Calculated properties

crystal; symmetry; case; observed; theory; remark; calculated largest energy gap near the Fermi level [eV]; calculated gap between the highest occupied and lowest unoccupied levels [eV]
YAl7N8; Cmmm; carbon-on-nitrogen substitution (site 2 of 3), 12.5% C doping; -; SCAN; doubtful: the moment doesn't fit the electron count, so bands are partly filled on this k-mesh; 2.965; 0.000
Sc3Ga2AlN6; Cm; sulfur-on-nitrogen substitution (site 4 of 6), 1/18 substitution; -; DFT (PBE); doubtful: the moment doesn't fit the electron count, so bands are partly filled on this k-mesh; 1.710; 0.000
MgCd2ZnS2O2; Amm2; -; -; hybrid DFT (HSE06); -; 2.282; 2.282
MoSSe; P-6m2; -; MoSSe (P3m1): optical gap = 1.78 eV (film, 1 layer, 0 K, photoluminescence of the neutral exciton); vdW-DF-cx; -; 0.657; 0.657
polar orthorhombic ZrO2; -; nitrogen-on-oxygen substitution (3-fold site), 1/16 substitution; ZrO2 (phase not stated): band gap = 5.8 eV (gate oxide); DFT (r2SCAN); -; 2.205; 1.658
ZrSSe; P3m1; neutral sulfur antisite on the selenium site, 27 atoms per supercell; ZrSSe (P-3m1): band gap = 1.46 eV (single crystal, n-type, approximate); HSE06@PBE; -; 1.576; 1.576
CsAlBr4; Pnma; -; -; hybrid DFT (HSE06); -; 5.455; 5.455
LaYAl2O6; Imm2; neutral vacant yttrium site, 40 atoms per supercell; -; DFT (r2SCAN); -; 4.615; 0.000